Computed values

We ran PBEsol+DMFT on Co3RhAs4 [No. 6] and found that its largest lasting moment of a d shell in the paramagnet is 0.213 μB, its largest instantaneous moment of a d shell is 1.394 μB and its mass enhancement of the quasiparticles is 1.333.
When CuAu-ordered copper indium sulfide [No. 115] (+3% biaxial strain in the (100) plane, other dimensions held) is calculated with MACE-MPA-0 (machine-learned potential) (remark: without LO-TO splitting), the top optical phonon is 262 cm-1. In the lab, unstrained CuInS2 (I-42d) shows a highest zone-centre phonon of 328 cm⁻¹ (infrared spectroscopy).
We ran r²SCAN on EuAg3Ga [No. 107] and found that its volume is 21.6 Å³/atom.
We ran r²SCAN+D3(BJ) on lithium iodide (LiI) [No. 164] and found that its lowest optical phonon at the zone centre (negative if imaginary) is 47.56 cm⁻¹.
When gallium nitride (GaN) [No. 160] (on the lattice of AlN) is calculated with r²SCAN, the static permittivity is 8.8. Experiment gives unstrained GaN (P63mc) a static permittivity of 9 (300 K).
We ran GGA-PBEsol on NaBaSeF [No. 129] and found that its volume is 23.6 Å³/atom.
When CsLiCdO2 [P3m1] is calculated with r²SCAN, the volume is 17.0 Å³/atom.
When cubic perovskite BaNbO3 [No. 221] (at 15 GPa) is calculated with rMS-RPBEl, the volume is 13.0 Å³/atom. When BaNbO3 (Pm-3m) at ambient pressure is measured, the volume is 13.18 Å³/atom (diffraction).
When ordered MgSe0.5Te0.5 [No. 160] (-2.4% biaxial strain in the (0001) plane) is calculated with r²SCAN (remark: without LO-TO splitting), the top optical phonon is 315 cm-1.
We ran GGA-PBEsol on Hf2TiNi [No. 99] and found that its density of states within about 0.2 eV of the Fermi level is 0.964 states/eV per atom, its mean Fermi velocity is 2.621 10⁵ m/s, its shear modulus (Hill average) is 54.40 GPa, its Young's modulus (Hill average) is 143.7 GPa, its elastic constant C11 is 222.1 GPa and its elastic constant C12 is 76.29 GPa.
When CaAgTeI [No. 166] is calculated with LDA (remark: without LO-TO splitting), the top optical phonon is 223 cm-1.
We ran GGA-PBEsol on Mg2CdP2 [No. 156] and found that its elastic constant C13 is 35.55 GPa, its elastic constant C33 is 108.6 GPa, its elastic constant C44 is 28.44 GPa, its Poisson's ratio (Hill average) is 0.313, its longitudinal speed of sound in a polycrystal is 5.235 km/s and its transverse speed of sound in a polycrystal is 2.731 km/s.